Simulation summary

RuBC [P2₁/m], 2 + 2 superlattice by DFT-r2SCAN -> atomic volume 9 Å3/atom
LuVCo₄ [F4̄3m] by DFT-PBEsol (remark: doubtful) -> density ρ 10.19 g/cc, average nearest-neighbor distance 2.505 angstrom, lattice parameter a 6.700 angstrom, average distance from V to its 16 nearest neighbors 2.809 angstrom
HfTiCu3 [P4mm], 1 + 1 superlattice by DFT-PBEsol -> density of states within about 0.4 eV of the Fermi energy 0.515 states/eV per atom, spin polarization near EF 1.98 %, largest on-site spin moment 0.205 μB
HfNbPt₂Si₂ [Pmn2₁] by DFT-r2SCAN -> density ρ 12.78 g/cc, average nearest-neighbor distance 2.520 angstrom, lattice parameter a 3.845 angstrom, lattice constant b 6.510 angstrom, lattice constant c 7.452 angstrom, average distance from Si to its 9 nearest neighbors 2.625 angstrom
ZrSeHBr [R3m] by RPA@r2SCAN -> E_f -1.3 eV per atom
ordered Hf₀.₅Ti₀.₅Ag [P2₁/m], 2 + 2 superlattice by r2SCAN-L (remark: doubtful: the average over energy may be far from the value at the Fermi level itself, and can even change the other way) -> density of states within about 0.4 eV of the Fermi energy 0.509 states/eV per atom
Cu₆InSn [P4/mmm], 1 + 1 superlattice by PET-OMAD-S (machine-learned potential) -> bulk modulus 118 GPa
Th₂CuAgAsPO₂ [Pm], 2 + 2 superlattice by DFT-HSE06 (remark: doubtful: it includes the strain energy of another functional's geometry) -> E_f -2.1 eV per atom
HfPdNiAl [F4̄3m] by DFT-r2SCAN -> E_f -0.7 eV per atom
NiC [Cmcm] by DFT-r2SCAN -> atomic volume 8 Å3/atom
TaSe₂, two-dimensional crystal by HSE06+D3(BJ) -> density of states within about 0.2 eV of the Fermi energy 0.489 states/eV per atom
ordered PbSe₀.₅S₀.₅ [P3̄m1], 3 + 3 superlattice by DFT-PBEsol -> bulk modulus 57 GPa
AlSb [P6₃/mmc] by DFT-HSE06 -> atomic volume 23 Å3/atom [experiment: AlSb (F-43m): volume = 28.86 Å³/atom (diffraction)]
Er₂Ir₃Ga [R3̄m] by MACE-MPA-0 (machine-learned potential) -> elastic modulus C44 38.34 GPa, highest zone-center phonon frequency of the computed cell 227.8 cm⁻¹, Poisson's ratio νH in the Hill approximation 0.347, isotropic aggregate VP 3.884 km/s, transverse elastic wave velocity in the polycrystal 1.877 km/s, ΘD (elastic) 240.0 K
HfRhPdAg [Pmmm] by PET-OMAD-S (machine-learned potential) -> atomic volume 16 Å3/atom
V₃Mo₃RhGa [R3̄], 2 + 2 superlattice by DFT-r2SCAN -> density of states within about 0.4 eV of the Fermi energy 1.021 states/eV per atom